DFT results

- NbTaN (P4/nmm): PET-MAD-S 1.6 (machine-learned potential) E_f -0.9 eV/atom
- CoTi2P2Cl2 (Cm): PET-OMat-S (machine-learned potential) E_f -0.9 eV/atom
- ZrSi₄C₅ (I4̄): GFN1-xTB (tight binding) elastic stiffness c33 262.1 GPa, elastic stiffness c44 104.8 GPa, ν_VRH 0.311, longitudinal wave velocity of the polycrystalline aggregate 8.967 km/s, isotropic aggregate VS 4.692 km/s, θD^el 680.9 K
- InSc₃YN₅ (R3m), +1.2% biaxial strain in the (0001) plane: PBEsol lattice strain perpendicular to the (0001) planes -0.624 %
- Zn₄CdMgO₆ (P3m1), +1.5% uniaxial strain along [1-100]: PBEsol unit-cell parameter a 3.318 Å, cell length c 15.99 Å, crystallographic density Dx 5.441 g/cm3, average nearest-neighbor distance 1.987 Å, min. O–1NN distance 1.953 Å, d_max from O to its first coordination shell 2.218 Å
- Mg2TiSiO6 (R3), at 9 GPa: r2SCAN+rVV10 volume per atom 9 Å³ per atom
- HfZrS4 (P-4m2): GW (G0W0 from PBE) computed band gap 1.5 eV
- Sn₄RuIn (I4/mcm): PBE elastic stiffness c33 107.6 GPa, elastic stiffness c44 10.86 GPa
- AgMgP (Pnma), +3% biaxial strain in the (001) plane, other dimensions held: PBE (remark: without LO-TO splitting) top zone-centre optical mode 282 cm-1
- ZnPbTe₂ (I4/mcm): PBEsol volume per atom 27 Å³ per atom
- InTe (P6₃/mmc): LDA (remark: doubtful: the gap is so narrow that the bands may be crossed or inverted) computed Eg (direct) 0.131 eV [experiment: InTe (P63/mmc): band gap 1.8 eV (film, 2 layers, scanning tunnelling spectroscopy)]
- B2 RbI: r²SCAN computed band gap 4.1 eV [experiment: RbI (rocksalt, Fm-3m): band gap 6.1 eV]
- defect chalcopyrite In₂CdTe₄, +1.6% uniaxial strain along [001]: PBEsol (remark: doubtful) static relative permittivity 14
- Al₃Cu (P4/mmm): PET-OMAD-S (machine-learned potential) volume per atom 15 Å³ per atom
- ZnSe, +2% biaxial strain in the (001) plane: PBEsol crystallographic density Dx 5.271 g/cm3, average nearest-neighbor distance 2.455 Å, min. Zn–1NN distance 2.455 Å, d_max from Zn to its first coordination shell 2.455 Å, lattice strain perpendicular to the (001) planes -2.435 % [experiment: unstrained ZnSe (cubic, F-43m): density 5.26 g/cm³]
- cubic TiCaO₃ (Pm3̄m), started as Cmmm: WC computed Eg (direct) 2.321 eV [experiment: TiCaO3 (orthorhombic perovskite, Pnma): smallest direct gap 3.5 eV (Gamma-Gamma, approximate)]
- HfS₂, freestanding sheet, on the lattice of HfSe2: PBEsol computed band gap 1.5 eV
- AlP (P6̄m2): rev-vdW-DF2 average DOS within approximately ±0.2 eV of the Fermi level 0.154 states/eV per atom, Fermi-surface average of vF 4.006 10⁵ m/s, G_VRH 7.59 GPa, VRH Young's modulus 21.71 GPa, elastic stiffness c11 150.0 GPa, elastic stiffness c12 147.3 GPa
- NbTaGe₂Si₄ (Pmmm), at 2.5 GPa: PBEsol unit-cell parameter a 3.543 Å, lattice constant b 4.505 Å, cell length c 7.829 Å, crystallographic density Dx 7.063 g/cm3, average nearest-neighbor distance 2.616 Å, mean bond length between the Ge site and its 12 nearest neighbours 2.860 Å
- RePt3S6Se2 (P2/m): r2SCAN+rVV10 average DOS within approximately ±0.4 eV of the Fermi level 0.251 states/eV per atom, spin polarization around the Fermi energy -9.83 %, max. atomic spin moment ms 1.941 Bohr magnetons
- Fe2CoMn (P2/m): PBEsol average DOS within approximately ±0.2 eV of the Fermi level 1.367 states/eV per atom, Fermi-surface average of vF 2.225 10⁵ m/s, spin polarization around the Fermi energy 20.90 %, max. atomic spin moment ms 2.156 Bohr magnetons
- BeSiAs2 (R3m): HSE03 computed band gap 0.5 eV
- CrWTaAsP₂ (Cm), on the lattice of TaWMoAsP2: SCAN computed band gap 0.0 eV
- BaFe2P2I2 (Immm), spins alternating (001) planes: PBE (remark: doubtful: it includes the strain energy of another functional's geometry) E − EFM (reference started ferromagnetic) 7.66 meV per Fe atom